Computed values

Fe-Cu-Pt-Ni compound Fe2CuPtNi4 [No. 10], 1/1 superlattice
functional: EAM (force field)
cell volume per atom: 11.4 Å³/atom

Hg2PbGeO6 [No. 148], 1/1 superlattice
functional: MACE-MPA-0 (machine-learned potential)
cell volume per atom: 13.0 Å³/atom

Cu-Ag-Pd-Sn compound CuAgPdSn [No. 6], 1/1 superlattice
functional: GGA-PBEsol
cell volume per atom: 15.9 Å³/atom

Na2Bi2S3Te [Cm]
functional: GGA-PBE
cell volume per atom: 26.7 Å³/atom

sodium tantalum niobium oxide Na2TaNbO6 [No. 25], 1/1 superlattice
functional: SevenNet-0+D3(BJ) (machine-learned potential)
cell volume per atom: 12.6 Å³/atom

wurtzite AlAs
functional: GGA-PBE
cell volume per atom: 23.5 Å³/atom
observed: AlAs (F-43m): volume = 22.67 Å³/atom (diffraction)

In2Al4As4BiP [No. 156], 2/2 superlattice
functional: r²SCAN
cell volume per atom: 25.5 Å³/atom

PdPtGeSi [No. 6], 1/1 superlattice
functional: MACE-MPA-0 (machine-learned potential)
cell volume per atom: 15.8 Å³/atom

Pd-Au-Sn-Bi compound PdAuSn4Bi4 [No. 5], 1/1 superlattice
functional: MACE-MPA-0 (machine-learned potential)
cell volume per atom: 28.0 Å³/atom

Mn-Fe-Pd-Ni compound Mn2FePdNi4 [No. 115], 2/2 superlattice
functional: MACE-MPA-0 (machine-learned potential)
cell volume per atom: 12.2 Å³/atom

palladium tin germanide Pd2SnGe [No. 31]
functional: PET-OMat-S (machine-learned potential)
cell volume per atom: 18.2 Å³/atom

PtAu [Cmmm], 1 + 1 superlattice
functional: EAM (force field)
cell volume per atom: 16.3 Å³/atom

Zn2STe [No. 115]
functional: GGA-PBEsol
cell volume per atom: 23.3 Å³/atom

Co-Rh compound CoRh [No. 123], 3/3 superlattice
functional: PET-OMat-S (machine-learned potential)
cell volume per atom: 12.6 Å³/atom

SrTl2 [P63/mmc]
functional: GGA-PBEsol
cell volume per atom: 30.5 Å³/atom
observed: volume = 30.53 Å³/atom (diffraction)

Ta4AsP3 [No. 8]
functional: MACE-MPA-0 (machine-learned potential)
cell volume per atom: 16.0 Å³/atom

Ga3AlSb4 [Amm2]
functional: PET-MAD-S 1.6 (machine-learned potential)
cell volume per atom: 29.1 Å³/atom

SiGeO4 [No. 51], 2/2 superlattice
functional: GGA-PBEsol
cell volume per atom: 18.9 Å³/atom

Zn2SeS [No. 8]
functional: GGA-PBEsol
cell volume per atom: 20.8 Å³/atom

AlBSb2 [P-4m2]
functional: GGA-PBEsol
cell volume per atom: 23.3 Å³/atom

Pb2Sn2TeSSe2 [No. 123], 2/2 superlattice
functional: GGA-PBEsol
cell volume per atom: 28.0 Å³/atom

Pb4C2SiGe [No. 6], 2/2 superlattice
functional: GGA-PBEsol
cell volume per atom: 24.2 Å³/atom

NaAgAuAs [C2/m], 2 + 2 superlattice
functional: PET-OMAD-S (machine-learned potential)
remark: doubtful: it relaxed to a cell whose proportions differ from the given one's by over 8%
cell volume per atom: 19.5 Å³/atom

CaCl2 [Fm-3m]
functional: CHGNet 0.3.0 (machine-learned potential)
cell volume per atom: 25.7 Å³/atom
observed: CaCl2 (Pnnm): volume = 28.09 Å³/atom (diffraction)